When BePdW₂O₈ (P4₂/m, #84) (start: HSE06) is calculated with G₀W₀@HSE06, the smallest direct quasiparticle gap from G0W0 on top of HSE06 is 5.07 eV and the excess of the smallest direct quasiparticle bandgap over the fundamental one in one-shot GW from HSE06 is 0.00 eV.

When CdSiP2 (I-42d) is calculated with G₀W₀@HSE06, the smallest direct quasiparticle gap from G0W0 on top of HSE06 is 2.33 eV and the excess of the smallest direct quasiparticle bandgap over the fundamental one in one-shot GW from HSE06 is 0.00 eV. Measurements on it find a smallest direct gap of 2.71 eV (chalcopyrite, 90 K, thermoreflectance).

We ran G₀W₀@HSE06 on ordered NaHg₀.₅Zn₀.₅Br₂ (I4̄2m, #121) and found that its smallest direct quasiparticle gap from G0W0 on top of HSE06 is 5.97 eV and its excess of the smallest direct quasiparticle bandgap over the fundamental one in one-shot GW from HSE06 is 0.58 eV.

When Sc₂Ge₂NF₁₃ (P1̄, #2) (start: HSE06) is calculated with G₀W₀@HSE06, the smallest direct quasiparticle gap from G0W0 on top of HSE06 is 5.45 eV and the excess of the smallest direct quasiparticle bandgap over the fundamental one in one-shot GW from HSE06 is 0.02 eV.

When AlN (Fd3̄, #203) (start: HSE06) is calculated with G₀W₀@HSE06, the smallest direct quasiparticle gap from G0W0 on top of HSE06 is 5.55 eV and the excess of the smallest direct quasiparticle bandgap over the fundamental one in one-shot GW from HSE06 is 0.20 eV. Experiment gives AlN (F-43m) a smallest direct gap of 5.93 eV (film, spectroscopic ellipsometry).

We ran G₀W₀@HSE06 on PbMgCd₄O₂(OH)₆F₄ (Pm, #6) and found that its smallest direct quasiparticle gap from G0W0 on top of HSE06 is 4.05 eV and its excess of the smallest direct quasiparticle bandgap over the fundamental one in one-shot GW from HSE06 is 0.09 eV.

We ran G₀W₀@HSE06 on Rb₇Si₂O₇(NO₃) (R3, #146) (start: HSE06) and found that its smallest direct quasiparticle gap from G0W0 on top of HSE06 is 4.10 eV and its excess of the smallest direct quasiparticle bandgap over the fundamental one in one-shot GW from HSE06 is 0.00 eV.

We ran G₀W₀@HSE06 on Cd₅MnO₄(OH)₇F₂ (P3m1, #156) and found that its smallest direct quasiparticle gap from G0W0 on top of HSE06 is 5.01 eV and its excess of the smallest direct quasiparticle bandgap over the fundamental one in one-shot GW from HSE06 is 0.10 eV.

When RbTlBiF₆ (P2₁/c, #14) (start: HSE06) is calculated with G₀W₀@HSE06, the smallest direct quasiparticle gap from G0W0 on top of HSE06 is 4.77 eV and the excess of the smallest direct quasiparticle bandgap over the fundamental one in one-shot GW from HSE06 is 0.02 eV.

When SrGa₂GeSiO₈ (P2₁/c, #14) (start: HSE06) is calculated with G₀W₀@HSE06, the smallest direct quasiparticle gap from G0W0 on top of HSE06 is 7.29 eV and the excess of the smallest direct quasiparticle bandgap over the fundamental one in one-shot GW from HSE06 is 0.00 eV.

When CdSnBr₆ (R3̄, #148) is calculated with G₀W₀@HSE06, the smallest direct quasiparticle gap from G0W0 on top of HSE06 is 2.83 eV and the excess of the smallest direct quasiparticle bandgap over the fundamental one in one-shot GW from HSE06 is 0.00 eV.

We ran G₀W₀@HSE06 on MgCdZn2O4 (I-42m) and found that its smallest direct quasiparticle gap from G0W0 on top of HSE06 is 3.43 eV and its excess of the smallest direct quasiparticle bandgap over the fundamental one in one-shot GW from HSE06 is 0.00 eV.

We ran G₀W₀@HSE06 on In6As10O23 (Cm) (start: HSE06) and found that its smallest direct quasiparticle gap from G0W0 on top of HSE06 is 3.32 eV and its excess of the smallest direct quasiparticle bandgap over the fundamental one in one-shot GW from HSE06 is 0.12 eV.

We ran G₀W₀@HSE06 on Rb₄WS₅ (P2₁/m, #11) (start: HSE06) and found that its smallest direct quasiparticle gap from G0W0 on top of HSE06 is 2.57 eV and its excess of the smallest direct quasiparticle bandgap over the fundamental one in one-shot GW from HSE06 is 0.08 eV.

We ran G₀W₀@HSE06 on Mg3CdTe4 (P-43m) and found that its smallest direct quasiparticle gap from G0W0 on top of HSE06 is 3.48 eV and its excess of the smallest direct quasiparticle bandgap over the fundamental one in one-shot GW from HSE06 is 0.00 eV. In the lab, Mg3CdTe4 (alloy, F-43m) shows a band gap of 2.8 eV (film).

We ran G₀W₀@HSE06 on NaHF₂ (R3̄m, #166) and found that its smallest direct quasiparticle gap from G0W0 on top of HSE06 is 13.15 eV and its excess of the smallest direct quasiparticle bandgap over the fundamental one in one-shot GW from HSE06 is 0.03 eV.